First-principles data

| Crystal | Space group | System | Functional | Remark | Formation energy per atom [eV/atom] | measured |
|---|---|---|---|---|---|---|
| Al4Ga4Sb5As3 | P3m1 | - | LDA | - | -0.2 | - |
| Pb2ZrTiO6 | Pmm2 | - | GGA-PBEsol | doubtful: it includes the strain energy of another functional's geometry | -2.4 | - |
| HgO | F-43m | - | GGA-PBEsol | - | -0.2 | HgO (red, orthorhombic, Pnma): formation enthalpy = -90.71 kJ/mol, or -0.4701 eV/atom (298.15 K) |
| ordered Mn3Sn0.5Ge0.5C | P4/mmm | - | GGA-PBE | - | -0.1 | - |
| inverse trirutile iron tellurate | - | FM | GGA-PBEsol | - | -1.2 | - |
| LaYSc2O6 | P-3m1 | - | SevenNet-0 (machine-learned potential) | - | -3.5 | - |
| ordered Mg0.5Hg0.5Se0.5Te0.5 | R3m | - | SevenNet-0 (machine-learned potential) | - | -0.6 | - |
| BiSbSe3 | R3m | - | r²SCAN | doubtful: it includes the strain energy of another functional's geometry | -0.3 | - |
| 2H-zinc sulphide | - | starting prototype: wurtzite | PBE+D3(BJ) | doubtful: it includes the strain energy of another functional's geometry | -0.9 | ZnS (sphalerite, F-43m): formation enthalpy = -206 kJ/mol, or -1.068 eV/atom (298 K) |
| ordered AgGa0.5Al0.5S2 | Ama2 | - | PET-MAD-S 1.6 (machine-learned potential) | - | -0.7 | - |
| MnSb | P63/mmc | started as P63/mmc | GGA-PBEsol | - | 0.0 | formation enthalpy = -50 kJ/mol (298 K, thermochemical tables) |
| YLuAl2O6 | I-42m | - | GGA-PBE | - | -3.2 | - |